Q: What does MACE-MPA-0+D3(BJ) (machine-learned potential) give for trigonal K2GeF6 (-0.5% axial strain in the [0001] direction)?
A: The atomic volume is 14 Å³/atom.
Experimentally, unstrained K2GeF6 (P-3m1) has a volume of 14.13 Å³/atom (diffraction).

Q: What does MEAM (force field) give for Mn (Im-3m)?
A: The atomic volume is 12 Å³/atom.
Experimentally, Mn (I-43m) has a volume of 12.21 Å³/atom (298 K, diffraction).

Q: What does LDA give for TaRu2N3 (P-6m2)?
A: The atomic volume is 10 Å³/atom.

Q: What does PBE give for Cu2TlSe2 (I4/mmm)?
A: The atomic volume is 22 Å³/atom.

Task: estimate the LDA result for HfZrNi2Si4 (Pm).
Answer: atomic volume 14 Å³/atom

Q: What does PBE+U give for beta-Mn2V2O7 (#12)?
A: The atomic volume is 13 Å³/atom.
Measurements on it find a volume of 12.85 Å³/atom (diffraction).

Task: estimate the PBE result for TiTaSi2 (#71) (+1% (010) biaxial strain).
Answer: atomic volume 15 Å³/atom

Task: estimate the PBEsol result for Ni2GeSi (Pmc21) (-1.2% uniaxial strain along [100]).
Answer: atomic volume 12 Å³/atom